Simulation summary

When RuAsP (#31) (uniaxially strained by -0.75% along [001]) is calculated with PBE, the calculated VBM–CBM gap is 0.46 eV. When unstrained RuAsP (phase not stated) is measured, the optical gap is 0.8 eV (298 K, approximate, sintered powder, diffuse reflectance).

We ran LDA on ordered Si0.5Ge0.25Sn0.25 (#115) (uniaxially strained by -1.6% along [110]) and found that its calculated VBM–CBM gap is 0.00 eV.

When NbVS2Se2 (P3m1) (at 1.5 GPa) is calculated with LDA (VWN), the calculated VBM–CBM gap is 0.00 eV.

We ran SCAN on Si5C3Ge2 (I-4m2) and found that its calculated VBM–CBM gap is 0.00 eV.

We ran PBE on MoReTe4 (#187) (under 2 GPa pressure) and found that its calculated VBM–CBM gap is 0.00 eV.

When HfSn3Se8 (P-3m1) (-3.6% biaxial strain in the (0001) plane) is calculated with WC (remark: doubtful: the gap is so narrow that the bands may be crossed or inverted), the calculated VBM–CBM gap is 0.02 eV.

When Mg4NSbCl2 (I-4m2) is calculated with PBEsol, the calculated VBM–CBM gap is 0.51 eV.

When Co2IrPd2Si5 (P4mm) (at 3 GPa) is calculated with PBE, the calculated VBM–CBM gap is 0.00 eV.

We ran GW (G₀W₀@PBE) on tetragonal germanium dioxide ((001)-plane biaxial strain: +1.5%) and found that its calculated VBM–CBM gap is 2.63 eV. In the lab, unstrained GeO2 (rutile, P42/mnm) shows a band gap of 4.6 eV.

We ran PBE0@PBE on Al6P5As (P-4m2) (at 4 GPa) and found that its calculated VBM–CBM gap is 2.67 eV.

When Ca3SeTe2 (#187) is calculated with rev-vdW-DF2, the calculated VBM–CBM gap is 1.56 eV.

When Ru2PtAg (P3m1) is calculated with PBE, the calculated VBM–CBM gap is 0.00 eV.

When Ga3As2Sb (#119) is calculated with PBEsol (remark: doubtful: the gap is so narrow that the bands may be crossed or inverted), the calculated VBM–CBM gap is 0.03 eV.

When Mg2SnSiO6 (R3) (+0.75% biaxial strain in the (10-10) plane) is calculated with vdW-DF-C09, the calculated VBM–CBM gap is 3.21 eV.

When ilmenite-type calcium stannate is calculated with RPBE, the calculated VBM–CBM gap is 3.31 eV. When it is measured, the band gap is 4.4 eV (powder, optical absorption).

When ordered Ta0.5Nb0.5C (#166) (under 5 GPa pressure) is calculated with r2SCAN, the calculated VBM–CBM gap is 0.00 eV.

We ran HSE06@PBE on silica (#180) and found that its calculated VBM–CBM gap is 7.28 eV. When SiO2 (quartz, P3121) is measured, the band gap is 9.0 eV (approximate).

When tetragonal tungsten trioxide (#129) ((001)-plane biaxial strain: +0.8%) is calculated with HSE06@PBE, the calculated VBM–CBM gap is 2.21 eV. Experiment gives unstrained WO3 (phase not stated) a band gap of 2.8 eV (orthorhombic).

When ordered CoSi0.5Ge0.5 (#123) (+2% [110] uniaxial strain, lateral dimensions fixed) is calculated with vdW-DF2, the calculated VBM–CBM gap is 0.00 eV.

We ran HSE06@PBE on ordered Ga0.2Al0.8As (#8) (using the GaAl4P5 cell parameters) and found that its calculated VBM–CBM gap is 1.87 eV.

We ran SCAN on TaNb2CN2 (#187) and found that its calculated VBM–CBM gap is 0.00 eV.

When Ruddlesden-Popper Sr2TiO4 (I4/mmm) (+1% uniaxial strain along [100]) is calculated with LDA, the calculated VBM–CBM gap is 2.01 eV. Measurements on unstrained Sr2TiO4 (I4/mmm) find a band gap of 3.52 eV (powder, 295 K, diffuse reflectance).

When SnNbGe2 (#115) is calculated with vdW-DF-cx, the calculated VBM–CBM gap is 0.00 eV.

We ran LDA on NaI (Pm-3m) and found that its calculated VBM–CBM gap is 2.18 eV. Experiment gives NaI (phase not stated) a band gap of 5.9 eV (Tl-activated phosphor host).

We ran rSCAN on AgCu5Sn2 (#6) and found that its calculated VBM–CBM gap is 0.00 eV.

When MnVO3 (#161) is calculated with HSE06, the calculated VBM–CBM gap is 0.00 eV.

We ran PBEsol on beta-tin nitride (uniaxially strained by +0.75% along [11-20]) and found that its calculated VBM–CBM gap is 0.00 eV. Measurements on unstrained Sn3N4 (Fd-3m) find a band gap of 1.6 eV (powder, soft X-ray absorption and emission spectroscopy).

We ran r²SCAN+rVV10 on Zr3Pb3C4Ge2 (#156) and found that its calculated VBM–CBM gap is 0.00 eV.

When CaNdV2O5 (#123) (using the BaNdV2O5 cell parameters) is calculated with r²SCAN+rVV10, the calculated VBM–CBM gap is 0.00 eV.

We ran HSE06@PBE on AgBiTa2O7 (#123) and found that its calculated VBM–CBM gap is 3.02 eV.

We ran HSE06@PBE on a two-dimensional crystal of mercurous tungstate and found that its calculated VBM–CBM gap is 4.01 eV.

We ran HSEsol on Sc3AlN4 (P4/mmm) (+2.4% uniaxial strain along [110], other dimensions held) and found that its calculated VBM–CBM gap is 1.05 eV.